Computed values

In experiments on Tl4CdI6 (P4/mnc), the band gap is 2.8 eV (direct). Within mBJ, Tl₄CdI₆ [P4/mnc, no. 128] (geometry: r2SCAN-rVV10) is found to have a calculated minimum direct band gap of 2.67 eV.
In experiments on RbSc(SeO3)2 (P63mc), the optical gap is 4.9 eV (298 K, UV-vis diffuse reflectance). Within r2SCAN0, RbSc(SeO3)2 [P63mc] (on the r2SCAN structure) is found to have a calculated bandgap of 7.0 eV.
Within PBEsol, Heusler LiPd₂Ge [Fm-3m, no. 225] is found to have a volume per atom of 13 Å³/atom.
Within r2SCANh, Ba2V2Te2O11 [P21/m] is found to have a calculated minimum direct band gap of 4.41 eV.
In experiments on FeSiO3 (Pbca), the shear modulus is 54 GPa (ferrosilite) and the Poisson's ratio is 0.28 (295 K, Voigt-Reuss-Hill average of measured elastic constants). FeSiO3 [Pbca] was studied in r2SCAN+D4, where its effective isotropic shear modulus μ equals 54.1 GPa, its E_iso equals 137 GPa, its polycrystalline Poisson's ratio ν equals 0.263, its elastic stiffness constant C11 equals 159 GPa, its elastic stiffness constant C12 equals 67.9 GPa and its elastic stiffness constant C13 equals 39.7 GPa.
Experiment gives MnS (rock salt, Fm-3m) a highest zone-centre phonon of 185 cm⁻¹ (infrared reflectance). Within vdW-DF-cx, β-manganese sulfide [F-43m, no. 216] (remark: without LO-TO splitting) is found to have a maximum zone-center phonon frequency (no LO-TO splitting) of 300 1/cm.
Experiment gives RhGa3 (P42/mnm) a formation enthalpy of -179.6 kJ/mol (powder, high-temperature direct synthesis calorimetry). Within OFR2, RhGa₃ [P4₂/mnm, no. 136] is found to have an E_f of -0.4 eV/atom.
Ni₂Mo₃O₈ [P6₃mc, no. 186] was studied in MS2, where its E_f equals -1.7 eV/atom.
Experiment gives AgBiP2Se6 (R-3) a band gap of 1.6 eV (an indirect gap, at 20 K, by optical transmission, on a thin flake). AgBiP₂Se₆ [R-3, no. 148] was studied in r2SCAN+rVV10, where its calculated bandgap equals 1.6 eV.
When BaSi2O5 (Pnma) is measured, the formation enthalpy is -2553.1 kJ/mol (298 K). low-barium disilicate was studied in r2SCANh, where its E_f equals -3.2 eV/atom.
Experimentally, LiEuPSe4 (Ama2) has a = 10.559, b = 10.415, c = 6.492 Å (crystal structure refinement, on the paper's own axes). Within r2SCAN+D4, LiEuPSe₄ [Ama2, no. 40] is found to have a length of lattice vector a of 9.766 Å, a cell length b of 9.860 Å and a c lattice constant of 7.371 Å.
manganese phosphorus trisulfide [C2/m, no. 12] was studied in PBE+D3 (remark: D3 may have made this false), where its E_f equals -0.5 eV/atom.
Within r2SCAN0, zircon-type thulium phosphate (remark: the highest polar mode's) is found to have a TO phonon frequency at Γ of 1108 1/cm.
When NiCl2 (R-3m) is measured, the band gap is 4.7 eV (single crystal, 100 K, photoconductivity). Within revTPSS, CdCl2-type nickel chloride (remark: it relaxed far from the starting structure) is found to have a calculated minimum direct band gap of 2.00 eV.
In experiments on Sm2O3 (C2/m), the volume is 14.97 Å³/atom (diffraction). samarium oxide [C2/m, no. 12] was studied in vdW-DF2, where its volume per atom equals 16 Å³/atom.
Measurements on Ni3B (Pnma) find a volume of 9.48 Å³/atom (293 K, diffraction). trinickel boride [Pnma, no. 62] was studied in PBEsol, where its volume per atom equals 9 Å³/atom.